Relaxed structures from a DFT study of interstitial As in HfO2 (P21/c)

They can include metastable forms, forms that only their symmetry keeps from distorting, and reference structures, such as a clean host or a free molecule. Many lattices were held, and may come from another functional.

A supercell with the defect (1 As, 24 Hf and 48 O atoms, charge +3), relaxed in r2SCAN:
73
Lattice="5.95 -5.1583 -5.2013 5.95 5.1583 -5.2013 9.3195 0 5.1823" pbc="T T T"
Hf 12.741 0.129 -8.934
O 11.244 1.323 -7.879
O 11.749 -1.325 -7.751
O 13.616 0.999 -7.067
O 8.391 0.789 -6.96
Hf 10.159 -0.108 -6.853
Hf 15.332 -0.292 -6.688
O 9.082 -1.849 -6.258
Hf 7.26 2.365 -6.292
Hf 12.215 2.385 -6.176
O 9.028 3.37 -6.051
O 14.106 -1.721 -6.04
O 10.748 1.222 -5.278
O 15.88 1.26 -5.324
O 11.338 -1.239 -5.236
O 6.224 -1.255 -5.124
O 16.39 -1.249 -5.096
O 6.211 3.891 -5.134
As 10.013 -2.377 -4.88
O 7.849 -3.373 -4.365
O 13.065 1.716 -4.397
O 7.956 1.778 -4.357
Hf 14.79 -2.36 -4.111
Hf 9.678 2.802 -4.113
Hf 14.836 2.767 -4.114
Hf 6.817 0.221 -3.723
Hf 17.014 0.214 -3.711
Hf 11.906 0.205 -3.628
O 18.784 -0.78 -3.517
O 13.606 -0.866 -3.423
O 8.531 -0.782 -3.42
O 8.562 4.339 -3.42
Hf 8.801 -2.651 -2.749
O 5.287 1.322 -2.746
O 10.344 1.343 -2.683
O 15.443 1.323 -2.735
O 10.374 -3.923 -2.638
O 5.789 -1.367 -2.509
O 15.941 -1.339 -2.526
O 10.876 3.808 -2.497
O 10.768 -1.35 -2.378
O 12.68 -4.305 -1.805
O 7.581 0.814 -1.79
O 12.634 0.826 -1.785
O 2.435 0.806 -1.724
Hf 4.168 -0.247 -1.589
Hf 14.391 -0.198 -1.543
Hf 9.359 -0.063 -1.459
Hf 6.536 2.351 -1.214
Hf 16.479 -2.822 -1.143
Hf 11.531 2.378 -1.07
Hf 11.573 -2.78 -1.043
O 8.167 -1.78 -0.948
O 13.24 3.401 -0.859
O 13.256 -1.726 -0.818
O 4.872 1.287 -0.242
O 15.01 1.25 -0.152
O 14.975 -3.938 -0.13
O 9.939 1.306 -0.068
O 5.327 -1.207 0.096
O 10.388 -1.218 0.14
O 12.223 -3.389 0.849
O 7.112 1.742 0.758
O 12.224 1.742 0.835
Hf 13.949 2.771 1.043
Hf 13.974 -2.361 1.059
Hf 6.027 0.219 1.53
Hf 11.059 0.212 1.523
O 7.706 -0.858 1.725
O 12.804 -0.834 1.744
O 9.471 1.327 2.488
O 9.994 -1.345 2.689
Hf 8.433 -0.242 3.654

A supercell with the defect (1 As, 48 Hf and 96 O atoms, charge +3), relaxed in r2SCAN:
145
Lattice="-4.2297 10.3166 -5.1886 -4.2297 -10.3166 -5.1886 -6.8102 0 10.3962" pbc="T T T"
Hf -7.638 0.136 -8.876
O -9.129 1.306 -7.855
O -8.635 -1.322 -7.669
O -6.728 0.999 -7.051
O -6.84 -4.31 -6.945
Hf -10.248 -0.235 -6.7
Hf -8.015 -2.804 -6.253
Hf -8.162 2.368 -6.201
O -6.24 3.379 -6.142
O -6.313 -1.716 -5.991
O -4.519 -9.091 -5.303
O -4.486 -3.904 -5.297
O -9.611 1.223 -5.289
O -4.478 1.251 -5.309
O -4.453 6.47 -5.256
O -9.081 -1.263 -5.091
O -7.285 -3.428 -4.358
O -7.274 1.723 -4.419
O -7.273 6.906 -4.353
Hf -5.557 -7.524 -4.105
Hf -10.634 -2.394 -4.106
Hf -5.557 -2.383 -4.099
Hf -5.519 2.776 -4.094
Hf -5.565 7.955 -4.097
Hf -8.433 -4.953 -3.665
Hf -3.382 -4.917 -3.67
Hf -8.418 0.172 -3.702
Hf -3.338 0.214 -3.668
Hf -8.402 5.37 -3.691
Hf -3.319 5.382 -3.649
O -6.687 4.309 -3.471
O -6.695 -5.991 -3.41
O -11.807 -0.855 -3.425
O -6.688 -0.861 -3.42
O -10.008 -3.839 -2.695
O -4.932 -3.826 -2.685
O -9.957 1.315 -2.746
O -4.907 1.336 -2.708
O -4.908 6.497 -2.69
O -4.403 -6.511 -2.492
O -9.496 -1.346 -2.505
O -4.394 -1.334 -2.494
O -9.481 3.827 -2.543
O -4.408 3.828 -2.467
O -7.643 0.818 -1.836
O -2.632 0.834 -1.77
O -7.714 5.977 -1.778
O -7.721 -4.321 -1.746
O -2.648 -4.305 -1.734
O -12.809 0.837 -1.732
Hf -11.078 -0.242 -1.579
Hf -5.998 -5.361 -1.513
Hf -5.931 -0.23 -1.522
Hf -5.947 4.969 -1.527
Hf -8.69 2.352 -1.225
Hf -8.853 -2.779 -1.071
Hf -3.792 -2.779 -1.063
Hf -3.769 2.373 -1.064
Hf -8.851 7.521 -1.062
O -7.066 3.418 -0.859
O -7.116 -6.93 -0.838
O -12.207 -1.732 -0.814
O -7.128 -1.722 -0.819
O -2.05 -1.745 -0.813
O -2.034 3.418 -0.81
O -7.135 8.546 -0.814
O -10.387 1.312 -0.248
O -10.426 -3.885 -0.103
O -5.342 -3.914 -0.092
O -5.337 1.246 -0.103
O -10.431 6.391 -0.09
O -5.347 6.401 -0.098
O -9.857 3.921 -0.024
O -9.924 -6.389 0.11
O -4.837 -6.416 0.089
O -9.937 -1.172 0.103
O -4.833 -1.245 0.11
O -4.838 3.911 0.126
As -11.189 2.796 0.324
O -8.14 1.729 0.74
O -13.197 -3.421 0.834
O -8.153 -3.375 0.845
O -3.048 1.743 0.845
O -8.144 6.861 0.843
O -8.162 -8.558 0.863
O -13.356 1.773 0.857
Hf -6.441 -7.523 1.088
Hf -11.483 -2.355 1.091
Hf -6.404 -2.348 1.067
Hf -6.397 2.788 1.086
Hf -9.305 -4.925 1.498
Hf -9.228 0.219 1.538
Hf -4.21 0.221 1.523
Hf -9.296 5.376 1.573
O -7.534 -5.924 1.701
O -12.671 -0.85 1.814
O -7.552 -0.833 1.79
O -2.475 -0.832 1.779
O -7.619 4.262 1.799
O -12.715 4.385 1.821
O -10.853 -3.833 2.502
O -5.754 -3.806 2.48
O -5.775 1.335 2.493
Hf -12.392 2.51 2.47
O -10.871 6.496 2.527
O -10.836 1.217 2.572
O -10.339 -6.497 2.71
O -10.34 -1.358 2.722
O -5.266 -1.336 2.708
O -5.286 3.828 2.707
O -10.363 8.988 2.712
O -10.484 3.8 2.851
O -8.561 -4.341 3.425
O -3.503 0.822 3.445
O -8.515 0.881 3.41
O -8.573 6.003 3.419
Hf -6.783 -5.238 3.544
Hf -11.926 -5.366 3.695
Hf -11.864 -0.328 3.732
Hf -6.807 -0.218 3.694
Hf -6.821 4.959 3.68
Hf -11.905 5.121 3.76
Hf -9.824 -7.982 4.089
Hf -9.704 -2.816 4.133
Hf -4.638 2.369 4.119
Hf -9.694 7.555 4.135
O -7.903 -6.971 4.154
Hf -9.648 2.373 4.177
O -7.988 -1.737 4.375
O -7.989 3.461 4.416
O -6.202 1.25 5.105
O -10.775 -6.41 5.3
O -10.783 -1.268 5.314
O -5.692 -1.253 5.307
O -10.793 9.062 5.303
O -10.838 3.947 5.368
O -8.999 -3.418 6.034
O -8.986 1.746 6.049
Hf -7.273 -2.359 6.272
Hf -7.249 2.81 6.292
Hf -5.08 0.21 6.717
O -8.427 -0.842 6.969
O -8.416 4.315 6.996
O -6.646 1.33 7.703
Hf -7.73 -0.235 8.87

A supercell with the defect (1 As, 24 Hf and 48 O atoms, charge +3), relaxed in HSE06:
73
Lattice="5.9533 -5.1465 -5.1997 5.9533 5.1465 -5.1997 9.3196 0 5.1751" pbc="T T T"
Hf 12.755 0.132 -8.935
O 11.262 1.321 -7.884
O 11.752 -1.317 -7.755
O 13.63 1.004 -7.079
O 8.41 0.806 -6.979
Hf 10.169 -0.106 -6.861
Hf 15.341 -0.293 -6.695
Hf 7.27 2.363 -6.294
O 9.085 -1.83 -6.244
Hf 12.228 2.384 -6.184
O 14.104 -1.701 -6.029
O 9.027 3.383 -6.04
O 10.764 1.227 -5.287
O 15.896 1.261 -5.333
O 11.339 -1.234 -5.24
O 6.224 -1.252 -5.126
O 16.391 -1.246 -5.102
O 6.212 3.885 -5.135
As 10.021 -2.367 -4.883
O 7.871 -3.372 -4.374
O 13.081 1.706 -4.418
O 7.974 1.764 -4.379
Hf 14.796 -2.354 -4.12
Hf 9.686 2.798 -4.123
Hf 14.845 2.762 -4.125
Hf 6.827 0.225 -3.728
Hf 17.025 0.215 -3.718
Hf 11.92 0.212 -3.636
O 18.785 -0.79 -3.513
O 13.605 -0.876 -3.416
O 8.532 -0.785 -3.418
O 8.562 4.316 -3.409
Hf 8.816 -2.645 -2.754
O 5.301 1.321 -2.754
O 10.361 1.337 -2.693
O 15.459 1.321 -2.747
O 10.386 -3.917 -2.644
O 5.787 -1.359 -2.513
O 15.942 -1.333 -2.533
O 10.877 3.8 -2.503
O 10.764 -1.347 -2.381
O 12.698 -4.279 -1.828
O 7.599 0.834 -1.814
O 12.653 0.842 -1.81
O 2.448 0.821 -1.743
Hf 4.173 -0.242 -1.598
Hf 14.398 -0.196 -1.554
Hf 9.364 -0.059 -1.472
Hf 6.541 2.351 -1.219
Hf 16.491 -2.812 -1.15
Hf 11.541 2.374 -1.077
Hf 11.58 -2.771 -1.049
O 8.173 -1.771 -0.957
O 13.239 3.411 -0.856
O 13.253 -1.704 -0.813
O 4.876 1.298 -0.255
O 15.026 1.252 -0.166
O 14.993 -3.924 -0.142
O 9.952 1.306 -0.08
O 5.328 -1.202 0.088
O 10.387 -1.213 0.133
O 7.123 1.725 0.735
O 12.239 -3.395 0.825
O 12.242 1.725 0.809
Hf 13.98 -2.352 1.046
Hf 13.956 2.768 1.028
Hf 6.034 0.219 1.527
Hf 11.066 0.215 1.514
O 7.704 -0.866 1.727
O 12.8 -0.844 1.746
O 9.485 1.325 2.477
O 9.992 -1.338 2.68
Hf 8.438 -0.238 3.642

A supercell with the defect (1 As, 24 Hf and 48 O atoms, charge +3), relaxed in PBEsol:
73
Lattice="5.9388 -5.1564 -5.1834 5.9388 5.1564 -5.1834 9.2859 0 5.1461" pbc="T T T"
Hf 12.713 0.14 -8.912
O 11.224 1.328 -7.854
O 11.733 -1.324 -7.739
O 13.584 0.993 -7.045
O 8.374 0.777 -6.931
Hf 10.146 -0.115 -6.835
Hf 15.302 -0.292 -6.685
O 9.062 -1.853 -6.267
Hf 7.247 2.36 -6.277
Hf 12.181 2.383 -6.163
O 14.086 -1.734 -6.051
O 9.021 3.354 -6.052
O 10.72 1.22 -5.262
O 15.838 1.262 -5.323
O 11.324 -1.227 -5.236
O 6.22 -1.251 -5.118
O 16.361 -1.244 -5.103
O 6.21 3.894 -5.129
As 9.981 -2.371 -4.856
O 7.839 -3.356 -4.358
O 13.031 1.73 -4.382
O 7.938 1.788 -4.339
Hf 14.764 -2.349 -4.118
Hf 9.663 2.81 -4.109
Hf 14.806 2.776 -4.117
Hf 6.8 0.225 -3.716
Hf 16.971 0.223 -3.72
Hf 11.874 0.21 -3.631
O 18.748 -0.759 -3.547
O 8.523 -0.778 -3.425
O 13.585 -0.843 -3.444
O 8.552 4.357 -3.434
Hf 8.775 -2.648 -2.73
O 5.274 1.325 -2.736
O 15.402 1.328 -2.739
O 10.318 1.351 -2.682
O 10.352 -3.912 -2.646
O 5.787 -1.365 -2.514
O 15.909 -1.335 -2.548
O 10.856 3.811 -2.512
O 10.744 -1.352 -2.4
O 12.641 -4.32 -1.803
O 7.557 0.797 -1.784
O 12.593 0.807 -1.777
O 2.429 0.796 -1.714
Hf 4.167 -0.248 -1.59
Hf 14.36 -0.2 -1.559
Hf 9.344 -0.063 -1.47
Hf 16.432 -2.82 -1.168
Hf 6.512 2.345 -1.216
Hf 11.542 -2.782 -1.06
Hf 11.499 2.376 -1.084
O 8.141 -1.774 -0.949
O 13.234 -1.743 -0.855
O 13.219 3.383 -0.892
O 4.869 1.269 -0.237
O 14.967 1.251 -0.166
O 14.934 -3.935 -0.146
O 9.913 1.308 -0.077
O 5.315 -1.206 0.08
O 10.368 -1.214 0.109
O 12.182 -3.368 0.838
O 7.091 1.763 0.755
O 12.186 1.763 0.826
Hf 13.941 -2.353 1.031
Hf 13.918 2.779 1.016
Hf 6.007 0.227 1.506
Hf 11.027 0.221 1.496
O 7.693 -0.841 1.692
O 12.778 -0.815 1.696
O 9.438 1.33 2.462
O 9.974 -1.343 2.65
Hf 8.414 -0.244 3.62
